DFT results

Calculations on paratellurite (tellurium dioxide) with r2SCAN yield a volume of 15 Å^3/atom. In the lab, it shows a volume of 14.70 Å³/atom (diffraction). With CHGNet 0.3.0 (machine-learned potential), we obtain for Ba2Bi (I4/mmm, No. 139) a volume of 48 Å^3/atom. Calculations on MgScGe2 (Amm2) with PBEsol yield a volume of 19 Å^3/atom. Calculations on AlGaO3 (Cm, No. 8) with SevenNet-0 (machine-learned potential) yield a volume of 14 Å^3/atom. Calculations on LuMn4Al8 (I4/mmm, No. 139) with PBEsol yield a volume of 14 Å^3/atom. Calculations on PdAuSn8 (C222) (+1.6% biaxial strain in the (010) plane) with rSCAN yield a volume of 25 Å^3/atom. Calculations on Sn4SeS3 (Pm-3m, No. 221) with MACE-MPA-0 (machine-learned potential) yield a volume of 26 Å^3/atom. Calculations on HfTi3O8 (Cmmm) (-1% biaxial strain in the (001) plane) with LDA yield a volume of 10 Å^3/atom. With PBE, we obtain for Sn2AlTaO6 (P4/mmm) a volume of 12 Å^3/atom. With PBE+D3(BJ), we obtain for alpha-copper indium diselenide a volume of 25 Å^3/atom. Experimentally, it has a volume of 24.29 Å³/atom (diffraction). Calculations on MgZn (P-6m2, No. 187) ((0001) biaxial strain, ε = +1.5%) with LDA yield a volume of 17 Å^3/atom. Calculations on 2H-silicon carbide (P6_3mc, No. 186) (initial structure: wurtzite) with non-SCC DFTB (tight binding) yield a volume of 11 Å^3/atom. When SiC (P63mc) is measured, the volume is 10.34 Å³/atom (diffraction).